DFT results

Crystal; Symmetry; System; Method; Remark; Result; measured
VTe2; -; atomically thin sheet; PBE; -; net magnetic moment 0.33 μB per atom; -
orthorhombic Ti3Sn; -; -; PBE; -; density of states within about 0.2 eV of the Fermi level 0.954 states/eV per atom; -
clinoenstatite (MgSiO3); P21/c; +0.8% biaxial strain in the (010) plane; r²SCAN; -; "energy relative to the unstrained cell 1.035 meV/atom; mean in-plane stress, positive in tension 1.965 GPa"; -
ordered Ge0.9Si0.1; R3m, no. 160; -; Tersoff (force field); without LO-TO splitting; highest zone-center phonon frequency 424 cm⁻¹; -
WSSe; P3m1, no. 156; -1.5% axial strain in the [11-20] direction; GFN1-xTB (tight binding); -; "energy relative to the unstrained cell 2.511 meV/atom; uniaxial stress, positive in tension -3.049 GPa"; -
WPt; P4/nmm, no. 129; -; PBEsol; -; bulk modulus 306 GPa; -
rock-salt AgCl; -; -; LDA; -; theoretical smallest direct gap 2.654 eV; smallest direct gap 5.1 eV (roughly, at an unstated temperature, from the absorption edge)
CuIn4GaS8; F-43m, no. 216; -2% equibiaxial strain in (111); LDA; -; volume 20.0 Å³ per atom; -
ordered Ga0.5Al0.5P; P-4m2, no. 115; -; LDA; -; "shear modulus (Hill average) 49.81 GPa; Young's modulus (Hill average) 126.4 GPa; elastic constant C11 167.4 GPa; elastic constant C12 38.35 GPa; elastic constant C13 68.22 GPa"; -
LaLuAl2O6; P-3m1, no. 164; pressure: 3 GPa; PBEsol; -; volume 12.1 Å³ per atom; -
ordered Sn0.5Ge0.5O2; Cmmm, no. 65; at the lattice parameters of TiGeO4; HSE06; -; theoretical smallest direct gap 4.011 eV; -
Ge6SeTe5; Cm, no. 8; +1% equibiaxial strain in (001); PET-OMat-S (machine-learned potential); -; volume 27.9 Å³ per atom; -
h-ScN; P63/mmc; -; HSEsol; -; theoretical smallest direct gap 2.261 eV; ScN (rock-salt, Fm-3m): smallest direct gap 2.1 eV
ordered In0.6Ga0.4Sb; Cm, no. 8; -1.2% axial strain in the [100] direction; PET-MAD-S 1.6+D3(BJ) (machine-learned potential); -; "energy relative to the unstrained cell 1.056 meV/atom; uniaxial stress, positive in tension -0.883 GPa"; -
lithium niobite (LiNbO2); -; +2% (11-20) biaxial strain, out-of-plane dimension fixed; PBEsol; without LO-TO splitting; highest zone-center phonon frequency 683 cm⁻¹; -
YInN2; P-3m1, no. 164; pressure: 6 GPa; HSE06@PBE; -; theoretical band gap 1.90 eV; -